Task: estimate the PBEsol result for zinc-blende BP [F-43m] (at 12 GPa).
Answer: average lattice thermal conductivity at room temperature 715.2 W m-1 K-1 and isotopically pure lattice thermal conductivity κ$_{pure}$ at room temperature, averaged over x, y and z 833.5 W m-1 K-1
In the lab, BP (F-43m) at ambient pressure shows a thermal conductivity of 490 W/(m K) (295 K, time-domain thermoreflectance).

Task: estimate the PET-MAD-S 1.6+D3(BJ) (machine-learned potential) result for rock-salt LiCl [Fm-3m] (at 4 GPa).
Answer: average lattice thermal conductivity at room temperature 8.907 W m-1 K-1 and isotopically pure lattice thermal conductivity κ$_{pure}$ at room temperature, averaged over x, y and z 9.313 W m-1 K-1

Task: estimate the PET-OMat-S (machine-learned potential) result for AlIn$_{2}$N$_{3}$ [I$\bar{4}$m2] ([001] axis strained uniaxially by +2.4%).
Answer: average lattice thermal conductivity at room temperature 63.37 W m-1 K-1, basal-plane (⊥ c) lattice thermal conductivity at room temperature 72.68 W m-1 K-1 and isotopically pure lattice thermal conductivity κ$_{pure}$ at room temperature, averaged over x, y and z 63.88 W m-1 K-1

Task: estimate the PET-OMat-S (machine-learned potential) result for Ga$_{3}$NP$_{2}$ [I$\bar{4}$m2] (biaxial ε$_{∥}$ = +0.75%, (001) plane).
Answer: average lattice thermal conductivity at room temperature 24.44 W m-1 K-1, basal-plane (⊥ c) lattice thermal conductivity at room temperature 26.05 W m-1 K-1 and isotopically pure lattice thermal conductivity κ$_{pure}$ at room temperature, averaged over x, y and z 25.05 W m-1 K-1

Task: estimate the PET-OMat-S+D3(BJ) (machine-learned potential) result for half-Heusler LiZnAs [F-43m] (-1% biaxial strain in the (001) plane).
Answer: average lattice thermal conductivity at room temperature 9.176 W m-1 K-1, basal-plane (⊥ c) lattice thermal conductivity at room temperature 9.111 W m-1 K-1, c-axis component of the lattice thermal conductivity tensor at room temperature 9.305 W m-1 K-1 and isotopically pure lattice thermal conductivity κ$_{pure}$ at room temperature, averaged over x, y and z 9.414 W m-1 K-1

Q: What does PET-OMat-S (machine-learned potential) give for B$_{2}$AsSb [P$\bar{4}$m2] (pressurized to 4 GPa)?
A: The average lattice thermal conductivity at room temperature is 283.2 W m-1 K-1, the basal-plane (⊥ c) lattice thermal conductivity at room temperature is 321.1 W m-1 K-1, the c-axis component of the lattice thermal conductivity tensor at room temperature is 207.4 W m-1 K-1 and the isotopically pure lattice thermal conductivity κ$_{pure}$ at room temperature, averaged over x, y and z is 357.7 W m-1 K-1.

Task: estimate the PET-OMat-S (machine-learned potential) result for InGaN$_{2}$ [P$\bar{4}$m2].
Answer: average lattice thermal conductivity at room temperature 88.25 W m-1 K-1, basal-plane (⊥ c) lattice thermal conductivity at room temperature 97.55 W m-1 K-1, c-axis component of the lattice thermal conductivity tensor at room temperature 69.65 W m-1 K-1 and isotopically pure lattice thermal conductivity κ$_{pure}$ at room temperature, averaged over x, y and z 95.90 W m-1 K-1

Task: estimate the PET-OMat-S+D3(BJ) (machine-learned potential) result for zinc-blende CdTe [F-43m].
Answer: average lattice thermal conductivity at room temperature 5.315 W m-1 K-1 and isotopically pure lattice thermal conductivity κ$_{pure}$ at room temperature, averaged over x, y and z 5.442 W m-1 K-1
In the lab, it shows a thermal conductivity of 7.5 W/(m K) (300 K).

Task: estimate the PET-OMat-S (machine-learned potential) result for zincblende aluminum phosphide [F$\bar{4}$3m].
Answer: average lattice thermal conductivity at room temperature 92.08 W m-1 K-1 and isotopically pure lattice thermal conductivity κ$_{pure}$ at room temperature, averaged over x, y and z 92.08 W m-1 K-1
In experiments on AlP (F-43m), the thermal conductivity is 0.9 W/(cm K) (300 K).

Task: estimate the PET-OMat-S+D3(BJ) (machine-learned potential) result for cubic cesium potassium antimonide (pressurized to 6 GPa).
Answer: average lattice thermal conductivity at room temperature 1.662 W m-1 K-1 and isotopically pure lattice thermal conductivity κ$_{pure}$ at room temperature, averaged over x, y and z 1.671 W m-1 K-1

Q: What does PET-OMat-S (machine-learned potential) give for 2H-CuInO2 [P63/mmc]?
A: The average lattice thermal conductivity at room temperature is 17.26 W m-1 K-1, the basal-plane (⊥ c) lattice thermal conductivity at room temperature is 13.41 W m-1 K-1, the c-axis component of the lattice thermal conductivity tensor at room temperature is 24.96 W m-1 K-1 and the isotopically pure lattice thermal conductivity κ$_{pure}$ at room temperature, averaged over x, y and z is 17.56 W m-1 K-1.

Task: estimate the PET-OMAD-S+D3(BJ) (machine-learned potential) result for Mg$_{2}$CaSb$_{2}$ [P$\bar{3}$m1] (biaxial ε$_{∥}$ = +1%, (0001) plane).
Answer: average lattice thermal conductivity at room temperature 5.862 W m-1 K-1, basal-plane (⊥ c) lattice thermal conductivity at room temperature 5.847 W m-1 K-1, c-axis component of the lattice thermal conductivity tensor at room temperature 5.893 W m-1 K-1 and isotopically pure lattice thermal conductivity κ$_{pure}$ at room temperature, averaged over x, y and z 5.929 W m-1 K-1
Experiment gives unstrained Mg2CaSb2 (P-3m1) a thermal conductivity of 4.55 W/(m K) (polycrystal, 295 K, laser flash).

Task: estimate the PBEsol result for zinc-blende InP [F-43m] (remark: doubtful).
Answer: average lattice thermal conductivity at room temperature 63.10 W m-1 K-1
As measured, InP (F-43m) has a thermal conductivity of 0.7 W/(cm K) (zincblende, 300 K).

Q: What does PBEsol give for Hf$_{2}$N$_{2}$S [P$\bar{3}$m1] (pressurized to 3 GPa) (remark: doubtful)?
A: The average lattice thermal conductivity at room temperature is 15.23 W m-1 K-1, the basal-plane (⊥ c) lattice thermal conductivity at room temperature is 17.78 W m-1 K-1 and the isotopically pure lattice thermal conductivity κ$_{pure}$ at room temperature, averaged over x, y and z is 15.45 W m-1 K-1.

Task: estimate the PBEsol result for Al$_{3}$P$_{2}$Sb [I$\bar{4}$m2] (biaxial ε$_{∥}$ = +1.6%, (001) plane) (remark: doubtful).
Answer: average lattice thermal conductivity at room temperature 25.06 W m-1 K-1, basal-plane (⊥ c) lattice thermal conductivity at room temperature 30.69 W m-1 K-1, c-axis component of the lattice thermal conductivity tensor at room temperature 13.80 W m-1 K-1 and isotopically pure lattice thermal conductivity κ$_{pure}$ at room temperature, averaged over x, y and z 25.38 W m-1 K-1

Q: What does PET-OMAD-S (machine-learned potential) give for quartz (silica) [P3$_{1}$21] (pressurized to 4 GPa)?
A: The average lattice thermal conductivity at room temperature is 10.10 W m-1 K-1, the basal-plane (⊥ c) lattice thermal conductivity at room temperature is 6.806 W m-1 K-1, the c-axis component of the lattice thermal conductivity tensor at room temperature is 16.69 W m-1 K-1 and the isotopically pure lattice thermal conductivity κ$_{pure}$ at room temperature, averaged over x, y and z is 10.13 W m-1 K-1.
Measurements on SiO2 (quartz, P3121) at ambient pressure find a thermal conductivity of 9 W/(m K) and a thermal conductivity of 13 W/(m K) (single crystal, along c, approximate value). Measurements on SiO2 (α-quartz, P3121) at ambient pressure find a thermal conductivity of 6.8 W/(m K) (single crystal, in the basal plane, 273 K).

Task: estimate the PET-OMAD-S (machine-learned potential) result for CdMgS$_{2}$ [P$\bar{4}$m2].
Answer: average lattice thermal conductivity at room temperature 9.597 W m-1 K-1, basal-plane (⊥ c) lattice thermal conductivity at room temperature 10.66 W m-1 K-1, c-axis component of the lattice thermal conductivity tensor at room temperature 7.480 W m-1 K-1 and isotopically pure lattice thermal conductivity κ$_{pure}$ at room temperature, averaged over x, y and z 9.861 W m-1 K-1

Task: estimate the PET-MAD-S 1.6 (machine-learned potential) result for γ-magnesium orthogermanate.
Answer: average lattice thermal conductivity at room temperature 32.30 W m-1 K-1 and isotopically pure lattice thermal conductivity κ$_{pure}$ at room temperature, averaged over x, y and z 33.78 W m-1 K-1

Q: What does PET-OMat-S (machine-learned potential) give for sphalerite (zinc sulphide) (biaxial ε$_{∥}$ = -3%, (001) plane)?
A: The average lattice thermal conductivity at room temperature is 38.33 W m-1 K-1, the basal-plane (⊥ c) lattice thermal conductivity at room temperature is 36.72 W m-1 K-1, the c-axis component of the lattice thermal conductivity tensor at room temperature is 41.55 W m-1 K-1 and the isotopically pure lattice thermal conductivity κ$_{pure}$ at room temperature, averaged over x, y and z is 44.17 W m-1 K-1.
Experimentally, unstrained ZnS (cubic, F-43m) has a thermal conductivity of 26.6 W/(m K) (single crystal, 298 K). Experimentally, unstrained ZnS (zincblende, F-43m) has a thermal conductivity of 0.26 W/(cm K) (300 K) and a thermal conductivity of 26.4 W/(m K) (273 K, mineral).

Q: What does PBEsol give for rocksalt lead telluride?
A: The average lattice thermal conductivity at room temperature is 2.551 W m-1 K-1 and the isotopically pure lattice thermal conductivity κ$_{pure}$ at room temperature, averaged over x, y and z is 2.562 W m-1 K-1.
When it is measured, the thermal conductivity is 2.4 W/(m K) (298 K, lattice part).

Q: What does PET-OMAD-S (machine-learned potential) give for zinc aluminate spinel [Fd$\bar{3}$m]?
A: The average lattice thermal conductivity at room temperature is 24.83 W m-1 K-1 and the isotopically pure lattice thermal conductivity κ$_{pure}$ at room temperature, averaged over x, y and z is 25.53 W m-1 K-1.
As measured, it has a thermal conductivity of 27.3 W/(m K) (ceramic, 97.0% dense, xenon flash).

Q: What does PET-OMat-S (machine-learned potential) give for rutile tin dioxide (biaxial ε$_{∥}$ = +4.5%, (001) plane)?
A: The average lattice thermal conductivity at room temperature is 22.04 W m-1 K-1, the basal-plane (⊥ c) lattice thermal conductivity at room temperature is 13.34 W m-1 K-1, the c-axis component of the lattice thermal conductivity tensor at room temperature is 39.44 W m-1 K-1 and the isotopically pure lattice thermal conductivity κ$_{pure}$ at room temperature, averaged over x, y and z is 22.94 W m-1 K-1.
In the lab, unstrained SnO2 (P42/mnm) shows a thermal conductivity of 30.3 W/(m K) (ceramic, 311 K, 98% SnO2, bulk density 6.62 g/cm3) and a thermal conductivity of 98 W/(m K) (along c, 300 K). In the lab, unstrained SnO2 (rutile, P42/mnm) shows a thermal conductivity of 55 W/(m K) (in the basal plane).

Task: estimate the PBEsol result for Mg$_{3}$CaO$_{4}$ [Pm$\bar{3}$m].
Answer: average lattice thermal conductivity at room temperature 13.89 W m-1 K-1 and isotopically pure lattice thermal conductivity κ$_{pure}$ at room temperature, averaged over x, y and z 14.07 W m-1 K-1

Q: What does PET-OMat-S (machine-learned potential) give for Ga3P2Sb [I-4m2]?
A: The average lattice thermal conductivity at room temperature is 19.41 W m-1 K-1, the basal-plane (⊥ c) lattice thermal conductivity at room temperature is 22.53 W m-1 K-1 and the isotopically pure lattice thermal conductivity κ$_{pure}$ at room temperature, averaged over x, y and z is 20.01 W m-1 K-1.

Task: estimate the PBEsol result for zincblende zinc selenide.
Answer: average lattice thermal conductivity at room temperature 20.29 W m-1 K-1 and isotopically pure lattice thermal conductivity κ$_{pure}$ at room temperature, averaged over x, y and z 21.36 W m-1 K-1
In the lab, it shows a thermal conductivity of 18 W/(m K) (cubic, single crystal).

Q: What does PET-MAD-S 1.6 (machine-learned potential) give for smithsonite (zinc carbonate) [R$\bar{3}$c]?
A: The average lattice thermal conductivity at room temperature is 4.745 W m-1 K-1, the basal-plane (⊥ c) lattice thermal conductivity at room temperature is 4.597 W m-1 K-1, the c-axis component of the lattice thermal conductivity tensor at room temperature is 5.040 W m-1 K-1 and the isotopically pure lattice thermal conductivity κ$_{pure}$ at room temperature, averaged over x, y and z is 4.816 W m-1 K-1.
In the lab, it shows a thermal conductivity of 3.31 W/(m K) (polycrystal, 99% dense, 308 K, measured on a machined disk) and a thermal conductivity of 3.47 W/(m K) (polycrystal, 308 K, Birch-type apparatus on machined disks).

Q: What does PET-MAD-S 1.6 (machine-learned potential) give for alpha-beryllium oxide?
A: The average lattice thermal conductivity at room temperature is 330.1 W m-1 K-1, the basal-plane (⊥ c) lattice thermal conductivity at room temperature is 337.7 W m-1 K-1, the c-axis component of the lattice thermal conductivity tensor at room temperature is 314.9 W m-1 K-1 and the isotopically pure lattice thermal conductivity κ$_{pure}$ at room temperature, averaged over x, y and z is 337.0 W m-1 K-1.
Measurements on it find a thermal conductivity of 272 W/(m K) (ceramic, 300 K, 2% porosity), a thermal conductivity of 370 W/(m K) (bromellite, in the basal plane) and a thermal conductivity of 270 W/(m K) (substrate ceramic).

Q: What does PBEsol give for BeTe [F-43m]?
A: The average lattice thermal conductivity at room temperature is 85.29 W m-1 K-1 and the isotopically pure lattice thermal conductivity κ$_{pure}$ at room temperature, averaged over x, y and z is 174.6 W m-1 K-1.

Q: What does PET-MAD-S 1.6 (machine-learned potential) give for AlInP$_{2}$ [P$\bar{4}$m2]?
A: The average lattice thermal conductivity at room temperature is 33.84 W m-1 K-1, the basal-plane (⊥ c) lattice thermal conductivity at room temperature is 38.10 W m-1 K-1, the c-axis component of the lattice thermal conductivity tensor at room temperature is 25.30 W m-1 K-1 and the isotopically pure lattice thermal conductivity κ$_{pure}$ at room temperature, averaged over x, y and z is 33.93 W m-1 K-1.

Q: What does PBEsol give for zincblende cadmium selenide?
A: The average lattice thermal conductivity at room temperature is 8.647 W m-1 K-1 and the isotopically pure lattice thermal conductivity κ$_{pure}$ at room temperature, averaged over x, y and z is 8.952 W m-1 K-1.
In experiments on CdSe (wurtzite, P63mc), the thermal conductivity is 0.09 W/(cm K), or 9 W/(m K) (300 K).

Task: estimate the PBEsol result for zincblende boron arsenide (biaxial ε$_{∥}$ = -1.5%, (001) plane).
Answer: average lattice thermal conductivity at room temperature 1208 W m-1 K-1, basal-plane (⊥ c) lattice thermal conductivity at room temperature 1195 W m-1 K-1, c-axis component of the lattice thermal conductivity tensor at room temperature 1234 W m-1 K-1 and isotopically pure lattice thermal conductivity κ$_{pure}$ at room temperature, averaged over x, y and z 1377 W m-1 K-1
In the lab, BAs (zincblende, F-43m) shows a thermal conductivity of 1000 W/(m K) (single crystal, grown by CVT with NH4I). In the lab, unstrained BAs (cubic, F-43m) shows a thermal conductivity of 1300 W/(m K). In the lab, unstrained BAs (zincblende, F-43m) shows a thermal conductivity of 1300 W/(m K) (single crystal, 298 K).

Task: estimate the PET-MAD-S 1.6 (machine-learned potential) result for marcasite-type iron diselenide (biaxial ε$_{∥}$ = +2.4%, (100) plane).
Answer: average lattice thermal conductivity at room temperature 22.09 W m-1 K-1 and isotopically pure lattice thermal conductivity κ$_{pure}$ at room temperature, averaged over x, y and z 25.98 W m-1 K-1
In the lab, unstrained FeSe2 (Pnnm) shows a thermal conductivity of 7.96 W/(m K) (polycrystal, 99.7% dense, 300 K, less the electrons' part, laser flash).